compound & symmetry & functional & result & experiment \\
\hline
Na$_3$S$_6$Ti$_2$U & C2/m & DFT-r2SCAN & formation energy -1.65 eV/atom & - \\
LaN$_3$W & R3m & DFT-HSE06 & calculated energy gap 1.48 eV & LaN3W (R3c): band gap = 1.2 eV (powder) \\
F$_6$OZn$_4$ & P6$_3$mc & r2SCAN+SOC & magnitude of the valence-band spin splitting 0.00 meV; SOC-induced conduction-band spin splitting 0.00 meV & - \\
CaI$_5$K$_2$Rb & Immm & r2SCAN+rVV10 & electron band mass 0.40 m_e & - \\
H$_6$IrNa$_3$ & Pnma & r2SCAN shifted to the HSE06 gap & direct absorption edge (α = 1 μm⁻¹) 4.96 eV; calculated onset energy in excess of the band gap E$_g$ 0.30 eV; direct absorption edge (α = 10 μm⁻¹) 5.73 eV; optical absorption coefficient for vertical transitions at a wavelength of 589 nm 0.00 per μm; η$_{max}$ of an ideal 0.5 μm thick solar cell (direct transitions only) 0.0 % & - \\
CaY3Ag4 & P4/mmm & DFT-r2SCAN & density of electronic states at ε$_F$ 0.60 per eV per atom & - \\
Cu$_2$NbTi$_2$Zn$_5$ & P4/mbm & DFT-r2SCAN & real permittivity ε′ at 633 nm -2.7; Im(ε) at 633 nm 26 & - \\
Mg2ZnGa9 & P4/mmm & DFT-r2SCAN & volume per atom 17.5 Å^3/atom & - \\